Compound; Space group; Case; expt.; Functional; Remark; Result
TaVC; P3m1; -; -; MACE-MPA-0 (machine-learned potential); -; volume per atom 12.6 Å³/atom
Ta4WTiC6; C2/m; biaxial ε∥ = -1.2%, (100) plane; -; PET-MAD-S 1.6 (machine-learned potential); -; "energy relative to the unstrained structure 4.067 meV atom⁻¹; ⟨σ∥⟩ (tension positive) -5.102 GPa"
cubic lanthanum aluminium oxide; Pm-3m; biaxial ε∥ = +1%, (001) plane; -; optB86b-vdW; -; "energy relative to the unstrained structure 2.386 meV atom⁻¹; ⟨σ∥⟩ (tension positive) 3.709 GPa"
Cd2SeTe; R3m; biaxial ε∥ = +2%, (0001) plane; -; bond-order (force field); -; lowest Γ-point phonon frequency excluding acoustic modes (imaginary reported as negative) 56.79 cm-1
Ca2AuSbS4; Pmmm; at 1.5 GPa; -; DFT (PBEsol); -; volume per atom 20.9 Å³/atom
tin(IV) oxide; Fd-3m; -; SnO2 (P42/mnm): volume = 11.92 Å³/atom (diffraction); PBEsol+SOC; -; volume per atom 28.8 Å³/atom
La2TiGaS6; Fm-3m; -; -; DFT (PBE); -; volume per atom 21.5 Å³/atom
Sr2TiSnO6; Fm-3m; 1.5 GPa; -; HSE06 hybrid DFT; -; calculated band gap 4.76 eV
ScVBr6; P-31m; +2% [1-100] uniaxial strain; -; rVV10; -; net spin moment 0.25 μ_B/atom
MoSnS4; -; isolated sheet, lattice parameters set to VSnS4 values; -; DFT-LDA; -; vacuum work function 5.74 eV
magnesium monoxide; -; biaxial ε∥ = -1.6%, (111) plane; unstrained MgO (Fm-3m): volume = 9.35 Å³/atom (300 K, diffraction); PET-OMat-S (machine-learned potential); -; volume per atom 9.4 Å³/atom
MgSn2Zn3O6; Pmm2; 6 GPa; -; PBE+D3(BJ); -; volume per atom 11.8 Å³/atom
Sn4TeS3Se4; P3m1; -; -; SCAN; -; calculated band gap 0.74 eV
HfTi3O8; C2/m; -; -; DFT (PBEsol); -; "shortest Hf–neighbor distance in the first coordination shell 2.055 angstrom; maximum distance from Hf to its first-shell neighbors 2.059 angstrom"
SnGe; P6_3mc; 6 GPa; -; PET-MAD-S 1.6 (machine-learned potential); -; enthalpy difference with respect to the Pmma structure -30.48 meV atom⁻¹
KPdNiF5; Imma; -; -; PBE+U; -; net spin moment 0.00 μ_B/atom
PdMn2; P-3m1; -; -; PET-OMat-S (machine-learned potential); not the ground state; ΔHf 0.06 eV/atom
ZrSi3C2Ge2; Pm; -; -; DFT (PBE); -; density of electronic states g(E) within roughly 0.2 eV on either side of the Fermi level 0.320 states/eV per atom
MoSTe; -; isolated sheet, in-plane strain: +1.5%, biaxial; -; HSE06@PBE; doubtful; electron affinity χ 3.06 eV
B1 gallium mononitride; -; +1.6% strain along [111], no Poisson relaxation; unstrained GaN (hexagonal, P63mc): hole mass = 0.8 m_e (300 K); DFT (PBE); doubtful: the gap is so narrow that the bands may be inverted; hole effective mass (harmonic mean over directions) 0.650 m0
GaAlN2; P3m1; -2% biaxial strain in the (0001) plane; -; HSE06@PBE; -; calculated band gap 4.32 eV
CsGd2Ag3Se5; Cmcm; -; a = 4.294, c = 17.501 Å (153 K, X-ray diffraction, on the paper's own axes); PBE+U; -; "cell parameter a 4.358 angstrom; b lattice parameter 15.62 angstrom; lattice parameter c 17.74 angstrom"
Cd3Zn3S5Se; P3m1; +3% [11-20] uniaxial strain; -; DFT-LDA; -; electron effective mass 0.11 m0
Mg4MnO5; R-3m; -; -; MACE-MPA-0 (machine-learned potential); -; elastic stiffness constant C44 79.21 GPa
indium(II) sulfide; R3m; lattice parameters set to InSe values; -; PBE+D3(BJ); -; "elastic stiffness constant C33 6.10 GPa; elastic stiffness constant C44 5.66 GPa"
YScGaN3; I4mm; -; -; revPBE; -; volume per atom 12.7 Å³/atom
InScO3; R3c; 20 GPa; -; DFT (PBE); doubtful; hole effective mass (harmonic mean over directions) 2.058 m0
YCoGe5; P4/mmm; -; -; r2SCAN meta-GGA; doubtful: it includes the strain energy of another functional's geometry; ΔHf -0.15 eV/atom
Li2Ni3F8; R-3m; -; -; LDA+U; -; net spin moment 0.46 μ_B/atom
MoReSe4; P-6m2; -; -; DFT-LDA; -; density of electronic states g(E) within roughly 0.2 eV on either side of the Fermi level 0.610 states/eV per atom
Hg4Zn4S7Se; P3m1; -1.5% [0001] uniaxial strain; -; DFT (PBE); -; volume per atom 23.7 Å³/atom
cubic barium zirconium oxide; -; 6 GPa; -; DFT (PBE); -; electron effective mass 0.48 m0